Simulation summary

Task: estimate the GFN1-xTB (tight binding) result for Mo3NbSe8 in Pmm2, No. 25.
Answer: volume 19.2 Å³ per atom

Task: estimate the PBE+D3(BJ) result for NbPF in P-6m2, No. 187.
Answer: density of states within about 0.2 eV of the Fermi level 0.425 states/eV per atom

Q: What does PBE+D3(BJ) give for VSnS4 in P2/m, No. 10 (under uniaxial strain of +1.6% in the [001] direction, other dimensions fixed)?
A: The mean distance to the nearest neighbour is 2.414 Å, the shortest distance from V to its first shell of neighbours is 2.376 Å and the longest distance from V to its first shell of neighbours is 2.395 Å.

Q: What does PET-OMat-S (machine-learned potential) give for PdPtSi2 in Pmc21?
A: The bulk modulus is 159 GPa.

Task: estimate the DFT (PBEsol) result for ZrTaSe2Te2 in P2/m.
Answer: density of states within about 0.2 eV of the Fermi level 0.510 states/eV per atom, shear modulus (Hill average) 22.89 GPa and Young's modulus (Hill average) 54.87 GPa

Task: estimate the MACE-MPA-0 (machine-learned potential) result for ordered In0.5Ga0.5As in Cm, No. 8 (uniaxially strained by +2.4% along [100]).
Answer: volume 27.0 Å³ per atom

Q: What does revPBE+D3(BJ) give for In3GaP4 in Amm2 (Amm2 order)?
A: The theoretical band gap is 0.66 eV.
In experiments on In0.75Ga0.25P (P63mc), the band gap is 1.6 eV (nanostructure, 10 K, photoluminescence assigned to band-to-band emission).

Q: What does DFT (PBEsol) give for LiRh2As in Fm-3m, No. 225?
A: The density of states within about 0.2 eV of the Fermi level is 0.551 states/eV per atom and the mean Fermi velocity is 2.883 10⁵ m/s.